Calculated properties

With r2SCAN+rVV10, we obtain for Br2Mg2S (space group P-3m1) a calculated Kane parameter Ep for the transition across the lowest direct bandgap of 10.20 eV.
With r2SCAN+rVV10, we obtain for Br4O12Pb6Te4 (space group C2/m) a mean atomic volume of 19.5 Å3/atom. As measured, it has a volume of 19.83 Å³/atom (296 K, diffraction).
Calculations on Al2As2Sr (space group P63/mmc) with r2SCAN+rVV10 yield a mean atomic volume of 24.5 Å3/atom.
Calculations on SrNH (space group R3m) with r2SCAN+rVV10 yield a calculated smallest valence-to-conduction band separation at the same k-point of 2.47 eV.